Simulation summary

| compound | symmetry | case | method | result | experiment |
|---|---|---|---|---|---|
| PbZnS<sub>2</sub> | Cm | +1.5% biaxial strain parallel to (010) | PBEsol | a 13.06 Å; lattice parameter b 3.724 Å; unit-cell parameter c 4.063 Å; ρ 5.670 g/cm^3; average nearest-neighbor distance ⟨d<sub>NN</sub>⟩ 2.407 Å; shortest center-to-vertex distance in the Zn coordination polyhedron 2.241 Å | - |
| NbMo2ReS8 | P3m1 | +1.5% biaxial strain in the (0001) plane | rev-vdW-DF2 | a 3.269 Å; unit-cell parameter c 24.03 Å; ρ 5.431 g/cm^3; average nearest-neighbor distance ⟨d<sub>NN</sub>⟩ 2.432 Å; shortest center-to-vertex distance in the Re coordination polyhedron 2.396 Å; longest Re bond length in the first coordination shell 2.407 Å | - |
| RbNiHfO<sub>4</sub> | Imm2 | - | PBE+U | a 6.061 Å; lattice parameter b 9.103 Å; unit-cell parameter c 10.26 Å | - |
| SbSI | Pnma | -1% biaxial strain in the (001) plane | PBE+D3(BJ) | a 8.349 Å; lattice parameter b 4.016 Å; unit-cell parameter c 10.19 Å; ρ 5.455 g/cm^3; average nearest-neighbor distance ⟨d<sub>NN</sub>⟩ 2.714 Å; shortest center-to-vertex distance in the Sb coordination polyhedron 2.512 Å | SbSI (Pnma): a = 8.533, b = 4.104, c = 10.142 Å (powder, 300 K, synchrotron XRD, on the paper's own axes); unstrained SbSI (Pnma): density = 5.33 g/cm³ (308 K, X-ray) |
| Mn<sub>3</sub>Fe<sub>3</sub>Sn<sub>2</sub> | P-6m2 | +3% biaxial strain parallel to (0001) | PBE | a 5.642 Å | - |
| Ni<sub>3</sub>VCrSb<sub>4</sub> | P6<sub>3</sub>/mmc | - | PBE | a 8.363 Å; unit-cell parameter c 5.189 Å | - |
| MgFe<sub>12</sub>Cd<sub>12</sub>Al<sub>4</sub> | I-43m | - | PBE | a 9.876 Å | - |
| SnFe<sub>3</sub>Ge<sub>2</sub> | P-6m2 | ferromagnetic | PBEsol | a 4.963 Å; unit-cell parameter c 4.235 Å; ρ 7.931 g/cm^3; average nearest-neighbor distance ⟨d<sub>NN</sub>⟩ 2.473 Å | - |
| Ag<sub>2</sub>VO<sub>2</sub>F | P-1 | - | PBE+U | a 3.087 Å; lattice parameter b 3.090 Å; unit-cell parameter c 20.07 Å | - |
| Pb4CdS4Se | Cm | - | PBEsol | a 13.70 Å; lattice parameter b 4.143 Å; unit-cell parameter c 10.12 Å; ρ 7.633 g/cm^3; average nearest-neighbor distance ⟨d<sub>NN</sub>⟩ 2.834 Å; conventional-cell β 119.6 ° | - |
| Ti<sub>3</sub>MoSi<sub>2</sub>C<sub>6</sub> | C2 | - | r²SCAN | a 10.24 Å; lattice parameter b 4.576 Å; unit-cell parameter c 6.549 Å; ρ 4.190 g/cm^3; average nearest-neighbor distance ⟨d<sub>NN</sub>⟩ 1.943 Å; conventional-cell β 108.3 ° | - |
| TlGaSTe | Fmmm | P = 1 GPa | r²SCAN | a 7.176 Å; lattice parameter b 10.07 Å; unit-cell parameter c 11.46 Å; ρ 6.955 g/cm^3; average nearest-neighbor distance ⟨d<sub>NN</sub>⟩ 2.825 Å; mean distance d<sub>avg</sub> of the 4 nearest atoms from the Tl site 2.774 Å | - |
| Zr<sub>3</sub>GeO<sub>8</sub> | I-42m | - | PBE | a 5.049 Å; unit-cell parameter c 10.58 Å; ρ 5.838 g/cm^3; average nearest-neighbor distance ⟨d<sub>NN</sub>⟩ 1.962 Å | a = 5.005, c = 10.55 Å (neutron diffraction) |
| monoclinic zirconia | - | - | PBE | a 5.190 Å; lattice parameter b 5.242 Å; unit-cell parameter c 5.378 Å; ρ 5.675 g/cm^3; average nearest-neighbor distance ⟨d<sub>NN</sub>⟩ 2.094 Å; conventional-cell β 99.68 ° | a = 5.151, b = 5.212, c = 5.317 Å (high-resolution neutron powder diffraction, on the paper's own axes), density = 5.7 g/cm³ (monoclinic) |
| YbSnWO<sub>6</sub> | P4mm | - | PBEsol | a 3.862 Å; unit-cell parameter c 8.019 Å; ρ 7.935 g/cm^3; average nearest-neighbor distance ⟨d<sub>NN</sub>⟩ 1.979 Å | - |
| TaTiRu<sub>2</sub>Rh<sub>2</sub>Co<sub>2</sub> | Pmmm | -2.4% biaxial strain parallel to (001) | PBEsol | a 3.601 Å; lattice parameter b 3.691 Å; unit-cell parameter c 7.744 Å; ρ 12.18 g/cm^3; average nearest-neighbor distance ⟨d<sub>NN</sub>⟩ 2.578 Å; shortest center-to-vertex distance in the Ta coordination polyhedron 2.578 Å | - |
| tetragonal BaNi2As2 | I4/mmm | at 4 GPa | PBEsol | a 4.045 Å; unit-cell parameter c 11.31 Å; ρ 7.263 g/cm^3; average nearest-neighbor distance ⟨d<sub>NN</sub>⟩ 2.519 Å; shortest center-to-vertex distance in the Ba coordination polyhedron 3.324 Å; longest Ba bond length in the first coordination shell 3.476 Å | BaNi2As2 (ThCr2Si2 type, I4/mmm) at ambient pressure: a = 4.136, c = 11.66 Å (single crystal, 200 K, single-crystal neutron diffraction) |
| CoCuSb6 | Pmn21 | +4.5% uniaxial strain along [010] | PBE+D3(BJ) | a 3.992 Å; lattice parameter b 8.605 Å; unit-cell parameter c 10.52 Å; ρ 7.841 g/cm^3; average nearest-neighbor distance ⟨d<sub>NN</sub>⟩ 2.650 Å; shortest center-to-vertex distance in the Co coordination polyhedron 2.589 Å | - |
| SnGeSi6 | P-42m | at 1.5 GPa | PBEsol | a 5.561 Å; unit-cell parameter c 5.569 Å; ρ 3.469 g/cm^3; average nearest-neighbor distance ⟨d<sub>NN</sub>⟩ 2.387 Å; shortest center-to-vertex distance in the Si coordination polyhedron 2.363 Å; longest Si bond length in the first coordination shell 2.516 Å | - |
| Ru<sub>2</sub>AsS | Pmm2 | P = 15 GPa | LDA | a 2.813 Å; lattice parameter b 3.508 Å; unit-cell parameter c 5.528 Å; ρ 9.409 g/cm^3; average nearest-neighbor distance ⟨d<sub>NN</sub>⟩ 2.340 Å; shortest center-to-vertex distance in the Ru coordination polyhedron 2.271 Å | - |
| beta-yttrium disilicate | - | +3% biaxial strain parallel to (001) | PBEsol | a 7.063 Å; lattice parameter b 9.234 Å; unit-cell parameter c 4.587 Å; ρ 3.936 g/cm^3; average nearest-neighbor distance ⟨d<sub>NN</sub>⟩ 1.752 Å; shortest center-to-vertex distance in the Si coordination polyhedron 1.637 Å | Y2Si2O7 (C2/m): a = 6.873, b = 8.97, c = 4.718 Å (298 K, on the paper's own axes); unstrained Y2Si2O7 (β, C2/m): density = 4.02 g/cm³ (theoretical (X-ray) density) |
| cubic strontium titanate | Pm-3m | P = 2 GPa | PBEsol | a 3.882 Å; ρ 5.207 g/cm^3; average nearest-neighbor distance ⟨d<sub>NN</sub>⟩ 2.102 Å; shortest center-to-vertex distance in the Ti coordination polyhedron 1.941 Å; longest Ti bond length in the first coordination shell 1.941 Å; change in cell volume -1.045 % | SrTiO3 (Pm-3m) at ambient pressure: density = 5.13 g/cm³ (specific gravity); SrTiO3 (cubic perovskite, Pm-3m) at ambient pressure: a = 3.9 Å (ceramic, 298 K, powder XRD) |
| RuCo<sub>3</sub>Si<sub>4</sub> | R3 | under uniaxial strain of -0.5% in the [1-100] direction | PBEsol | a 6.298 Å; unit-cell parameter c 7.808 Å; ρ 7.225 g/cm^3; average nearest-neighbor distance ⟨d<sub>NN</sub>⟩ 2.306 Å; shortest center-to-vertex distance in the Ru coordination polyhedron 2.365 Å; longest Ru bond length in the first coordination shell 2.792 Å | - |
| ordered In$_{0.5}$Ga$_{0.5}$AlO$_{3}$ | Cm, monoclinic | -2% equibiaxial strain in (010) | PBEsol | a 12.19 Å; lattice parameter b 3.125 Å; unit-cell parameter c 5.721 Å; ρ 5.223 g/cm^3; average nearest-neighbor distance ⟨d<sub>NN</sub>⟩ 1.814 Å; shortest center-to-vertex distance in the Ga coordination polyhedron 1.946 Å | - |